1T-HfS2 in P-3m1, -3% biaxial strain in the (0001) plane, other dimensions held by LDA (VWN) -> theoretical smallest direct gap 1.339 eV
K2OsCl3Br3 in Fmm2 by MACE-MPA-0 (machine-learned potential) (remark: without LO-TO splitting) -> highest zone-center phonon frequency 299 cm⁻¹
Ni4AlAs3 (nickel aluminum arsenide) in P-6m2, #187, -1% uniaxial strain along [0001] by PBEsol -> mean transverse strain 0.328 %
Sb2SC in P63/mmc, #194 by MACE-MPA-0 (machine-learned potential) -> elastic constant C44 62.38 GPa, Poisson's ratio (Hill average) 0.316, longitudinal speed of sound in a polycrystal 4.901 km/s, transverse speed of sound in a polycrystal 2.545 km/s, elastic Debye temperature 317.0 K
GaAlAs2 (gallium aluminum arsenide) in P-4m2, #115, on the lattice of GaAlP2 by PET-OMAD-S+D3(BJ) (machine-learned potential) -> shear modulus (Hill average) 35.27 GPa, Young's modulus (Hill average) 96.34 GPa, elastic constant C11 178.3 GPa, elastic constant C12 75.19 GPa, elastic constant C13 105.5 GPa, elastic constant C33 147.1 GPa
Al3NPAs in P3m1, -2.4% biaxial strain in the (0001) plane by CHGNet 0.3.0+D3(BJ) (machine-learned potential) (remark: doubtful: it relaxed to a cell whose proportions differ from the given one's by over 8%) -> energy relative to the unstrained cell 3.409 meV/atom, mean in-plane stress, positive in tension -1.714 GPa
CaTiAsBr in Pmm2 by PBEsol -> volume 23 Å³ per atom
Ta-Ti-Al compound TaTi2Al6 in C222, #21 by r2SCAN -> lattice constant a 5.024 Å, lattice constant b 8.542 Å, lattice constant c 6.965 Å, density 4.872 g/cm³, mean distance to the nearest neighbour 2.707 Å, shortest distance from Ta to its first shell of neighbours 2.710 Å
In2Al2N3As in Pm, +3.38% shear strain between [100] and [010] by PBEsol -> energy relative to the unstrained cell 2.430 meV/atom, shear stress 1.501 GPa
wurtzite GaP in P63mc by PBEsol -> volume 21 Å³ per atom [lab value: GaP (F-43m): volume = 20.24 Å³/atom (diffraction)]
RbS4I in F-43m, #216 by PBEsol (remark: doubtful: it includes the strain energy of another functional's geometry) -> formation energy 0.3 eV per atom
Cs2SeBr6 in Fm-3m by HSE06@PBE -> theoretical band gap 2.6 eV
GeSnO4 in I41md, #109 by HSE06@PBE -> theoretical smallest direct gap 2.497 eV
La-Pt compound LaPt5 in P6/mmm, #191, +1.6% uniaxial strain along [1-100] by r2SCAN -> mean transverse strain -0.492 %
TeMoO6 in P21/m, #11 by PBE (remark: doubtful) -> density of states within about 0.4 eV of the Fermi level 0.208 states/eV per atom
O3-LiNiO2 by PBE -> lattice constant a 2.895 Å, lattice constant c 14.19 Å, density 4.721 g/cm³, mean distance to the nearest neighbour 2.012 Å, shortest distance from Ni to another atom 1.973 Å [lab value: a = 2.878, c = 14.19 Å (α-NaFeO2 type), density = 4.8 g/cm³ (layered, theoretical (crystallographic) density)]